Within r²SCAN, titanium nickel stannide (TiNiSn) [F-43m] (lattice fixed to that of ZrNiSn) is found to have a calculated Eg^dir of 1.161 eV. Within HSE06+D3(BJ), zirconium triselenide (ZrSe3) [Cmcm] (P = 2 GPa) is found to have a calculated Eg^dir of 1.128 eV. Within rev-vdW-DF2, La2S2Te [Immm] is found to have a calculated Eg^dir of 2.090 eV. Within HSE, Ag4SnSiS2Te4 [Cm] is found to have a calculated Eg^dir of 1.095 eV. BeCdHgSe3 [P3m1] was studied in LDA (VWN) (remark: doubtful: the gap is so narrow that the bands may be crossed or inverted), where its calculated Eg^dir equals 0.113 eV. Within r²SCAN, potassium monouranate (K2UO4) [I4/mmm] (biaxial ε∥ = +1%, (100) plane) is found to have a calculated Eg^dir of 2.298 eV. Within HSE, Cd6TiO8 [Fm-3m] is found to have a calculated Eg^dir of 1.631 eV. trichloromethane (CHCl3) [P63] (P = 3 GPa) was studied in HSE06+D3, where its calculated Eg^dir equals 6.681 eV and its mh* (harmonic average over directions) equals 2.905 m_e. Within GGA-PBEsol, copper cyanide (CuCN) [P6mm] (+2.4% biaxial strain in (11-20), no Poisson relaxation) is found to have a calculated Eg^dir of 1.451 eV. Within HSE03, Ba2Ca2PBiS [I4mm] is found to have a calculated Eg^dir of 0.811 eV. RuGa2 [Fddd] was studied in HSE, where its calculated Eg^dir equals 1.530 eV. ditantalum pentoxide (Ta2O5) [C2/m] (+2.4% strain applied along the [001] axis) was studied in r²SCAN (remark: doubtful: it relaxed to a cell whose proportions differ from the given one's by over 8%), where its calculated Eg^dir equals 3.794 eV. As measured, unstrained Ta2O5 (Amm2) has a band gap of 4.0 eV (powder, diffuse reflectance). Ga7AlSe5S3 [P3m1] (at 2 GPa) was studied in HSE06+D3, where its calculated Eg^dir equals 2.251 eV. Within HSE06@PBE, KLaZrSnO6 [I-4] is found to have a calculated Eg^dir of 5.978 eV. Within PBEsol+SOC, GaBN2 [P3m1] is found to have a calculated Eg^dir of 3.380 eV. Within HSE, CsVBr6 [F-43m] (lattice fixed to that of CsVCl6) is found to have a calculated Eg^dir of 1.205 eV. C11H7N [P21] (biaxial ε∥ = +0.75%, (001) plane) was studied in HSE06+D3(BJ), where its calculated Eg^dir equals 3.471 eV and its mh* (harmonic average over directions) equals 2.631 m_e. CO2 [P42/mnm] (at 1.5 GPa) was studied in DD-r2SCANH, where its calculated Eg^dir equals 12.32 eV. LuSbO4 [I41/amd] was studied in r²SCAN (remark: doubtful: two programs disagree under PBEsol), where its calculated Eg^dir equals 2.829 eV. Within DFT-LDA, C10H10Br6IN2P [C2/m] (P = 3 GPa) is found to have a calculated Eg^dir of 0.332 eV. elemental nitrogen (N) [C2221] (P = 1 GPa) was studied in HSE06+D3, where its calculated Eg^dir equals 9.531 eV and its optical transition energy (median) equals 13.86 eV. In experiments on N2 (Pa-3), the optical gap is 8.5 eV (film, 6 K, VUV absorption). Within HSE06+D3, SiH3Cl [Cmc21] is found to have a calculated Eg^dir of 6.949 eV. Within r²SCAN, In4ZrTe4 [P-1] (-1% strain applied along the [001] axis) is found to have a calculated Eg^dir of 0.227 eV. Within HSE, diantimony tritelluride (Sb2Te3) [R-3c] (-2% strain applied along the [1-100] axis) is found to have a calculated Eg^dir of 1.115 eV, a strain energy per atom of -33.40 meV per atom and a uniaxial stress σ (positive in tension) of 0.408 GPa. Within HSE, Ag4B4TeSSe6 [P1] is found to have a calculated Eg^dir of 2.339 eV. Within CAM-B3LYP, HgZn4SeTe4 [Cm] (P = 3 GPa) is found to have a calculated Eg^dir of 4.385 eV. CuTeBiSe [R3m] was studied in HSE, where its calculated Eg^dir equals 1.489 eV. Al2GeS [I-42d] (P = 6 GPa) was studied in B1WC, where its calculated Eg^dir equals 2.184 eV and its optical transition energy (median) equals 4.911 eV. Within DFT-LDA, Na2LiGaF6 [Fm-3m] is found to have a calculated Eg^dir of 6.016 eV. ThOI2 [R3m] was studied in revM11, where its calculated Eg^dir equals 7.450 eV. Within SCAN0, Ag2GeTe3 [Cmc21] (-4.5% biaxial strain in the (100) plane) is found to have a calculated Eg^dir of 1.502 eV. Within HSE06+D3, Se2Te [C2] (remark: doubtful: it relaxed to a cell whose proportions differ from the given one's by over 8%) is found to have a calculated Eg^dir of 1.845 eV, a Voigt–Reuss–Hill shear modulus of 9.22 GPa, an E_Hill of 22.43 GPa and a ν_VRH of 0.216.